First-principles data

[PBEsol on HSE06 bands + spin-orbit coupling] tetragonal TiSi2C3 [I-4m2, #119]: directionally averaged electron mobility at 300 K = 64.51 cm²/Vs, μe,ab (300 K) = 89.94 cm²/Vs, electron mobility parallel to c at 300 K = 13.64 cm²/Vs, electron mobility μe in the loading direction at T = 300 K = 13.64 cm²/Vs, mean electron mobility transverse to the applied stress at 300 K = 89.94 cm²/Vs
[GGA-PBEsol] orthorhombic Sc2InN3 [Immm, #71], P = 5 GPa: softest optical mode frequency at q = 0 (negative if unstable) = 142.6 1/cm, mean phonon thermal conductivity κph at a temperature of 300 K = 16.92 W/m-K, lattice thermal conductivity (κxx + κyy + κzz)/3 at 300 K with one isotope per element = 16.94 W/m-K
[HISS] LaCu2Ge2 [I4/mmm]: V/N = 18.1 Å3/atom
[HSE] Cd2Zr3O8 [C2/m]: theoretical minimum vertical band gap = 4.957 eV
[GGA-PBEsol] Cu2CoCrO4 [C2/m]: heat of formation = -1.18 eV per atom
[GGA-PBEsol] CdAc2O4 [I4/mmm]: V/N = 16.4 Å3/atom
[r²SCAN] Co2Al5 [C2/m]: V/N = 13.0 Å3/atom [experiment: Co2Al5 (P63/mmc): volume = 13.67 Å³/atom (diffraction)]
[r²SCAN+SOC] trigonal CsPbTlCl6 [P312, #149]: heat of formation = -1.34 eV per atom
[r²SCAN] Sc2Zr2Cd [I4/mmm]: (ρλ)_c = 41.70 10⁻¹⁶ Ω m²
[MACE-MPA-0 (machine-learned potential)] orthorhombic Ta3NbRu2 [Amm2, #38]: Voigt–Reuss–Hill shear modulus = 73.97 GPa, Young's modulus E in the Hill approximation = 202.9 GPa, frequency of the highest optical mode at Γ in the computed cell = 223.0 1/cm, mixing energy relative to Ta2Ru and Nb2Ru in the I4/mmm structure = -5.595 meV/atom, VRH Poisson's ratio = 0.372, polycrystalline longitudinal sound velocity = 5.093 km s⁻¹
[GGA-PBEsol] monoclinic Sr2TaNbF14 [Pm, #6]: compression modulus = 54 GPa
[HSE] BaRh3Al2 [P6/mmm] (remark: doubtful: differences from other cells or methods may come from unequal k-meshes, smearings or other settings): DOS within ~0.2 eV of EF = 0.288 states/eV per atom
[GGA-PBEsol] monoclinic Pb5CdSe6 [C2/m, #12]: compression modulus = 55 GPa
[DFT-LDA] ZrPd2Ga [Fm-3m]: softest optical mode frequency at q = 0 (negative if unstable) = 77.01 1/cm
[HSE06+BSE] monoclinic Mg3Te2S [Cc, #9]: refractive index at 589 nm including excitonic effects = 2.603
[r²SCAN-L] rhombohedral PdNiO2 [R-3m, #166], -1% isotropic strain within the (0001) plane: V/N = 10.6 Å3/atom
[AM05] monoclinic IrRhPt4Al4 [C2/m, #12]: DOS within ~0.4 eV of EF = 0.236 states/eV per atom, mixing energy relative to RhPt2Al2 and IrPt2Al2 in the P-3m1 structure = 0.244 meV/atom
[HSE] tetragonal K2HgSiSe4 [I-42m, #121], [001] axis strained by +2.4%, remaining dimensions unchanged: theoretical minimum vertical band gap = 2.668 eV
[WC] orthorhombic Zr2SeS [Imma, #74]: DOS within ~0.4 eV of EF = 0.642 states/eV per atom
[GGA-PBEsol] orthorhombic Mo3Nb [Cmcm, #63] (remark: without LO-TO splitting): maximum zone-center phonon frequency (no LO-TO splitting) = 270 1/cm
[BEEF-vdW] trigonal HfSn2Te6 [P-3m1, #164]: V/N = 34.4 Å3/atom
[r²SCAN] Sr3CaAg8 [Cm]: average distance from Ca to its 16 nearest neighbors = 3.531 Å, average distance from Sr to its 16 nearest neighbors = 3.547 Å
[DFT-LDA] rhombohedral PbZn4S4Te [R3m, #160]: heat of formation = -0.64 eV per atom
[GGA-PBEsol] C15 TiCr2, +0.5% [111] uniaxial strain: DOS within ~0.2 eV of EF = 0.540 states/eV per atom, strain energy Es = 0.214 meV/atom, axial stress under uniaxial loading (tensile positive) = 1.087 GPa